Simulation summary

Crystal  Symmetry  System  Functional  Remark  Result  experiment
NbB4  Immm, orthorhombic  -  DFT-HSE06  -  elastic-constant Debye temperature TD 1021 K  -
Ru3RhNiAl5  P4mm  -  DFT-r2SCAN  doubtful  electronic density of states near the Fermi level (within about 0.2 eV) 0.460 states/eV per atom  -
SbS2  C2/m, monoclinic  +3% equibiaxial strain in (001)  r²SCAN+D3(BJ)  -  electron effective mass 0.83 m₀  -
Nb3Ru6Ti2Al  Immm, orthorhombic  -  r²SCAN+rVV10  -  mean atomic volume 14.8 Å3/atom  -
LaMnSiN  P4/nmm  -  PET-OMat-S (machine-learned potential)  -  polycrystalline shear modulus in the Voigt-Reuss-Hill approximation 66.51 GPa; aggregate Young's modulus Y (VRH) 171.3 GPa; elastic tensor component C11 191.4 GPa; elastic tensor component C12 110.5 GPa; elastic tensor component C13 88.95 GPa; elastic tensor component C33 255.3 GPa  -
tetragonal YNbO4  I4_1/a, tetragonal  at 8 GPa  DFT-HSE06  -  calculated smallest valence-to-conduction band gap at the same k-point 5.784 eV  YNbO4 (C2/c) at ambient pressure: band gap 4.1 eV (powder, absorption edge and luminescence excitation)
CoNi5Cu4  P4/mmm, tetragonal  -  SOGGA  -  calculated VBM–CBM gap 0.00 eV  -
AgCuSn  I4/mmm  -  DFT (LDA)  -  calculated VBM–CBM gap 0.00 eV  -
PtZrTiSe6  Cm, monoclinic  -  DFT-PBEsol  -  calculated smallest valence-to-conduction band gap at the same k-point 0.424 eV  -
Al2IrCrO8  Cmmm, orthorhombic  -  DFT-r2SCAN  -  net magnetic moment μ 0.25 μ_B/atom  -
Mo2Al3  I4/mmm, tetragonal  at 6 GPa  DFT-PBEsol  -  electronic density of states near the Fermi level (within about 0.2 eV) 0.540 states/eV per atom  -
LuAlH6  R-3m, rhombohedral  at 8 GPa  DFT-PBEsol  -  mean atomic volume 7.2 Å3/atom  -
Hf2V3N5  P-6m2, hexagonal  -  DFT-r2SCAN  -  mean atomic volume 9.9 Å3/atom  -
BeSnPAs  Cc, monoclinic  -  DFT-r2SCAN  -  length of lattice vector a 7.793 Å; lattice parameter b 7.793 Å; lattice constant c 6.755 Å; ρ_calc 4.615 g/cc; average nearest-neighbour interatomic distance 2.298 Å; conventional unit-cell parameter β 125.0 deg  -
Ga2Al4AsSb5  P3m1, trigonal  -  PET-OMAD-S (machine-learned potential)  -  lowest q = 0 optical phonon frequency ν_opt (minus sign if imaginary) 30.46 cm^-1  -
C12H16Cl2CuN4O8  P-1, triclinic  -  r²SCAN+D3(BJ)  -  length of lattice vector a 7.574 Å; lattice parameter b 7.779 Å; lattice constant c 7.806 Å; ρ_calc 1.950 g/cc; average nearest-neighbour interatomic distance 1.204 Å  -